Calculated properties

r2SCAN+rVV10 predicts that the vanadium fluoride V₂F₅ (C2/c, no. 15) has a volume of 12.2 Å^3/atom.

DFT-r2SCAN predicts that the sodium nickel arsenide Na₂Ni₁₂As₇ (P6̄, no. 174) has a volume of 13.4 Å^3/atom.

DFT-r2SCAN predicts that the tantalum vanadium ruthenium boride TaV₃Ru₂B₄ (Amm2, no. 38) has a volume of 10.5 Å^3/atom.

DFT-r2SCAN predicts that Zr2PtCu (Fm-3m) has a volume of 18.0 Å^3/atom.

DFT-r2SCAN predicts that the nickel oxide Ni₇O₈ (Fm3̄m, no. 225) has a volume of 9.4 Å^3/atom.

DFT-r2SCAN gives the cesium gold tin antimonide CsAuSn₂Sb (I4mm, no. 107) a volume of 30.3 Å^3/atom.

DFT-r2SCAN predicts that the cesium calcium magnesium fluoride Cs₄CaMg₃F₁₂ (R3̄m, no. 166) has a volume of 16.8 Å^3/atom. In the lab, it shows a volume of 16.65 Å³/atom (293 K, diffraction).

DFT-PBE predicts that Ta5PtB3 (Cmcm) has a volume of 13.4 Å^3/atom.